Simulation summary

r²SCAN+D3(BJ)-ATM predicts that TiPt2S2Se4 [P3m1] (-1% biaxial strain in the (0001) plane) has a mean atomic volume of 21.0 Å3/atom.
HSEsol gives tetragonal CaAu₂Si₂ [I4/mmm] a mean atomic volume of 18.4 Å3/atom. Experiment gives it a volume of 18.70 Å³/atom (diffraction).
PET-OMat-S (machine-learned potential) gives orthorhombic Y₂RuPtZn [Imm2] a mean atomic volume of 20.4 Å3/atom.
PET-OMAD-S (machine-learned potential) gives W2N [P63/mmc] (+1.6% biaxial strain in the (0001) plane) a mean atomic volume of 12.2 Å3/atom.
DFT-r2SCAN predicts that rhombohedral Ge₈SSe₃Te₄ [R3̄m] has a mean atomic volume of 24.1 Å3/atom.
DFT (LDA) gives WC-type RuB a mean atomic volume of 9.8 Å3/atom.
DFT-PBEsol gives ilmenite-type LiNbO3 [R-3] a mean atomic volume of 11.0 Å3/atom. Measurements on LiNbO3 (R-3) find a volume of 11.26 Å³/atom (diffraction).
DFT-HSE06 gives tetragonal CaGa₄ [I4/mmm] a mean atomic volume of 20.4 Å3/atom.
MACE-MPA-0+D3(BJ) (machine-learned potential) predicts that monoclinic AsSCl [P2₁/m] has a mean atomic volume of 24.4 Å3/atom.
DFT-PBEsol gives chalcopyrite ZnGeSb₂ a mean atomic volume of 28.1 Å3/atom.
DFT-r2SCAN predicts that TiSi [Cmcm] has a mean atomic volume of 14.8 Å3/atom.
DFT-PBEsol predicts that cubic Pd₇Cd [Fm3̄m] (-1.2% [110] uniaxial strain) has a mean atomic volume of 14.9 Å3/atom.
OFR2 predicts that ZrAgSn [F-43m] has a mean atomic volume of 22.3 Å3/atom.
HSE12s+SOC gives tetragonal WZn₂Ga [P4/mmm] a mean atomic volume of 14.5 Å3/atom.
TM gives rhombohedral Hf₂InC [R3̄m] a mean atomic volume of 17.2 Å3/atom.
DFT-r2SCAN predicts that rhombohedral Y₄AuZn₂Al [R3̄m] has a mean atomic volume of 23.0 Å3/atom.